Calculated properties

Task: estimate the GGA-PBEsol result for Mg<sub>2</sub>Zn<sub>3</sub>S<sub>4</sub>Se (R3m) (under biaxial strain of +3% in the (0001) plane).
Answer: V/N 21.9 Å3/atom

Experimentally, Al2O3 (R-3c) has a volume of 8.53 Å³/atom (diffraction).
Task: estimate the vdW-DF result for aluminium oxide (Al<sub>2</sub>O<sub>3</sub>) (R3m).
Answer: V/N 9.5 Å3/atom

Task: estimate the r²SCAN result for CaSrHfSnO6 (Pmmm).
Answer: V/N 13.5 Å3/atom

Task: estimate the GGA-PBE result for Mg<sub>2</sub>SSe (P-4m2) (under biaxial strain of +2% in the (001) plane).
Answer: V/N 25.8 Å3/atom

Task: estimate the LDA result for Ti<sub>2</sub>IrCo<sub>5</sub> (Amm2).
Answer: V/N 11.3 Å3/atom

Task: estimate the GGA-PBE result for BaCaTi2O6 (P4mm).
Answer: V/N 13.0 Å3/atom

In experiments on LiF (Fm-3m), the volume is 8.17 Å³/atom (diffraction).
Q: What does GGA-PBEsol give for LiF (Fm-3m)?
A: The V/N is 8.0 Å3/atom.

In experiments on unstrained NbAs (I41md), the volume is 17.39 Å³/atom (diffraction).
Task: estimate the LDA result for NbAs (I41md) (-1% biaxial strain in the (110) plane).
Answer: V/N 16.8 Å3/atom

Q: What does PET-OMat-S (machine-learned potential) give for perovskite SrTaNO<sub>2</sub> (I4/mcm)?
A: The V/N is 13.3 Å3/atom.

Q: What does GGA-PBE give for Ni<sub>4</sub>Cu<sub>5</sub>Sn<sub>3</sub> (P3m1)?
A: The V/N is 13.8 Å3/atom.

Q: What does LDA give for yttrium(III) bromide (YBr<sub>3</sub>) (C2/m)?
A: The V/N is 32.2 Å3/atom.

Task: estimate the r2SCAN+SOC result for In<sub>4</sub>PN<sub>3</sub> (P-43m).
Answer: V/N 17.8 Å3/atom

Q: What does MACE-MPA-0 (machine-learned potential) give for Sr<sub>2</sub>AlMnO<sub>5</sub>F (Pmmm) (remark: not the ground state)?
A: The V/N is 11.5 Å3/atom.

As measured, NaBr (Fm-3m) has a volume of 26.64 Å³/atom (diffraction).
Q: What does revPBE give for sodium bromide (NaBr) (P6<sub>3</sub>/mmc) (wurtzite starting geometry)?
A: The V/N is 35.4 Å3/atom.

Task: estimate the LDA result for Zn<sub>4</sub>S<sub>3</sub>Se (P3m1) (uniaxial [0001] strain of +1%).
Answer: V/N 19.4 Å3/atom

Q: What does EAM (force field) give for Fe<sub>2</sub>Co<sub>2</sub>Pt<sub>3</sub> (I4mm) (remark: doubtful: it relaxed to a cell whose proportions differ from the given one's by over 8%)?
A: The V/N is 12.4 Å3/atom.

Q: What does optB88-vdW give for W<sub>3</sub>MoS<sub>6</sub>Se<sub>2</sub> (P3m1) (uniaxial [11-20] strain of -1.5%)?
A: The V/N is 18.9 Å3/atom.

Task: estimate the r²SCAN result for HfMoN2 (P-6m2) (-2% biaxial strain in the (0001) plane).
Answer: V/N 10.6 Å3/atom

Q: What does GGA-PBE give for ZnGeSi2P4 (I-4)?
A: The V/N is 20.3 Å3/atom.

Task: estimate the PET-OMat-S (machine-learned potential) result for VTaO<sub>4</sub> (Cmmm) (under biaxial strain of +1% in the (100) plane).
Answer: V/N 11.7 Å3/atom

In experiments on unstrained MnSO4 (Cmcm), the volume is 12.09 Å³/atom (diffraction).
Task: estimate the PET-OMat-S+D3(BJ) (machine-learned potential) result for MnSO4 (Cmcm) (-0.75% biaxial strain in the (100) plane).
Answer: V/N 12.0 Å3/atom

In the lab, Na2MoO4 (Fd-3m) shows a volume of 13.50 Å³/atom (298 K, diffraction).
Task: estimate the r²SCAN result for Na2MoO4 (Fd-3m).
Answer: V/N 13.3 Å3/atom

When BaZnF4 (Cmc21) is measured, the volume is 14.87 Å³/atom (200 K, diffraction).
Task: estimate the r²SCAN result for BaZnF4 (Cmc21).
Answer: V/N 14.8 Å3/atom

When BaMgSi (P4/nmm) is measured, the volume is 27.88 Å³/atom (diffraction).
Q: What does GGA-PBEsol give for BaMgSi (P4/nmm)?
A: The V/N is 27.2 Å3/atom.

Task: estimate the MACE-MPA-0 (machine-learned potential) result for Ta<sub>2</sub>CrC<sub>3</sub> (Immm) (under biaxial strain of -2% in the (001) plane).
Answer: V/N 10.1 Å3/atom

Q: What does GGA-PBEsol give for Ca<sub>2</sub>RuTaO<sub>6</sub> (P4/mmm)?
A: The V/N is 12.2 Å3/atom.

As measured, GeTe (Fm-3m) has a volume of 27.27 Å³/atom (diffraction).
Task: estimate the CHGNet 0.3.0 (machine-learned potential) result for cubic germanium monotelluride (Fm-3m).
Answer: V/N 27.2 Å3/atom

Q: What does PET-OMat-S (machine-learned potential) give for Bi<sub>3</sub>V<sub>3</sub>N<sub>8</sub> (Pm) (uniaxial [100] strain of -1.6%)?
A: The V/N is 16.2 Å3/atom.

Q: What does GGA-PBEsol give for InVC<sub>2</sub> (P6<sub>3</sub>mc)?
A: The V/N is 13.7 Å3/atom.

Task: estimate the SevenNet-0 (machine-learned potential) result for RbBa4Sb3O (I4/mcm) (+2% biaxial strain in the (001) plane).
Answer: V/N 39.3 Å3/atom

Task: estimate the PBEsol+D3(BJ) result for Ga<sub>2</sub>AlSbAs<sub>2</sub> (I-4m2).
Answer: V/N 24.1 Å3/atom

Q: What does GGA-PBEsol give for In<sub>3</sub>GaAsSb<sub>3</sub> (Cm) (uniaxial [100] strain of +0.75%)?
A: The V/N is 31.5 Å3/atom.